DFT results

DFT-PBEsol run on ZrPd3 [I4/mmm, no. 139], (100) facet, 7.9 Å thick finished: density of states within about 0.2 eV of the Fermi energy = 0.471 states/eV per atom
DFT (r2SCAN) run on Ba2CuGa3Ge4 [C222], Zn substituting for Ga (4-fold site), 1 in 9 finished: ΔE_sub = -0.16 eV
DFT (r2SCAN) run on BaMg6Al2 [P4/mmm], Sn substituting for Mg (12-fold site), 1 in 48 finished: unit-cell edge length a = 4.819 Å, cell length c = 9.747 Å, average distance from the dopant site to its 12 nearest neighbors = 3.228 Å, relative change in volume per atom = -0.052 %
DFT-PBEsol run on BaSrPdAl [R3m, no. 160], (11-20) facet, 8.8 Å thick finished: E_vac − EF = 2.87 eV
hybrid DFT (HSE06) run on Ca3SiS [Imma, no. 74] finished: hole effective mass (harmonic mean over directions) = 0.668 m_e
MACE-MPA-0 (machine-learned potential) run on Na2BaFeV2O8 [P-3m1, no. 164] finished: volume = 14.5 Å^3/atom; vs measured: volume = 13.65 Å³/atom (293 K, diffraction)
DFT (r2SCAN) run on GaAl4N2P3 [I-4m2, no. 119], (100) facet, 3.6 Å thick finished: calculated band gap = 1.64 eV
PET-OMat-S (machine-learned potential) run on NbNi3 [R-3m] finished: G_VRH = 67.85 GPa, E_Hill = 183.9 GPa, C11 = 319.8 GPa, C12 = 174.1 GPa, C13 = 149.8 GPa, C33 = 317.8 GPa
MACE-MPA-0 (machine-learned potential) run on HfFe2Al [Immm, no. 71] finished: polycrystalline P-wave velocity = 5.521 km s⁻¹, transverse sound velocity vt of the polycrystalline aggregate = 3.200 km s⁻¹, Debye temperature from elastic constants = 442.3 K
GAM run on In5GaAs2Sb4 [P1, no. 1], Ge substituting for As, 1 out of 6 finished: calculated occupied-unoccupied gap = 0.000 eV
DFT-PBEsol run on MoGeSi [P4/nmm, no. 129], (100) facet, 3.4 Å thick finished: density of states within about 0.2 eV of the Fermi energy = 0.304 states/eV per atom
DFT-PBEsol run on Nb2Co3Zn2 [R-3m, no. 166], (0001) facet, 6.3 Å thick finished: E_vac − EF = 4.62 eV
hybrid DFT (HSE06) run on Ca3MnGa3Ge2 [P-62m], (10-10) surface, 18.1 Å film (remark: doubtful: it includes the strain energy of another functional's geometry) finished: surface energy = 0.96 J/m²
DFT (r2SCAN) run on YTlGeBr6 [P312, no. 149], neutral native Tl interstitial, 27-atom supercell finished: net spin magnetic moment per cell = 1 μB, maximum site-projected spin moment = 0.251 μB
PBEsol+DMFT run on SrCuCo2F8 [Cmmm, no. 65], (010) facet, 10.8 Å thick finished: largest paramagnetic-state d-shell local moment at long times = 2.935 μB, maximum short-time (τ = 0) d-shell moment = 2.946 μB
hybrid DFT (HSE06) run on Hg2ZnTe3 [I-4m2, no. 119] finished: calculated largest spacing between adjacent energy levels near the Fermi level = 0.515 eV, calculated occupied-unoccupied gap = 0.515 eV
DFT (r2SCAN) run on Co2PtRh12 [I4/m, no. 87] finished: density of states within about 0.4 eV of the Fermi energy = 1.260 states/eV per atom, spin polarization around the Fermi energy = -1.17 %, maximum site-projected spin moment = 2.234 μB, excess enthalpy over a mechanical mixture of I4/m PtRh4 and I4/m CoRh4 = -0.735 meV/atom
PET-OMat-S (machine-learned potential) run on BaCaMg4Au6 [I4/mmm, no. 139] finished: G_VRH = 10.07 GPa, E_Hill = 28.58 GPa, highest phonon frequency at q = 0 for the cell used in the calculation = 227.3 1/cm, excess enthalpy over a mechanical mixture of P4/mmm CaMg2Au3 and P4/mmm BaMg2Au3 = 23.20 meV/atom, Poisson's ratio (Hill) = 0.419
DFT (r2SCAN) run on tetragonal SrTiO3, Pb substituting for Ti, 1 out of 8 finished: ΔE_sub = 8.43 eV
DFT (r2SCAN) run on Ca2Rh6B [Fm-3m, no. 225], (111) facet, 14.0 Å thick finished: E_vac − EF = 3.89 eV
DFT-PBEsol run on Pd3In2As [Cmc21, no. 36] finished: volume = 18.4 Å^3/atom
DFT (r2SCAN) run on CuGe2As3 [Imm2] finished: density of states within about 0.2 eV of the Fermi energy = 0.090 states/eV per atom
rVV10 run on In4TeSe2S [Pm, no. 6], Pb substituting for In (site 4 of 8), 1 out of 16 (remark: doubtful: the moment doesn't fit the electron count, so bands are partly filled on this k-mesh) finished: net spin magnetic moment per cell = 0.630 μB, maximum site-projected spin moment = 0.071 μB
DFT (r2SCAN) run on BeHg3Te4 [P-43m, no. 215], neutral Be-site vacancy, 32-atom supercell finished: avg. 1NN radial relaxation around the defect (+ outward, − inward) = -0.035 Å, maximum displacement of a host atom from its unrelaxed position = 0.128 Å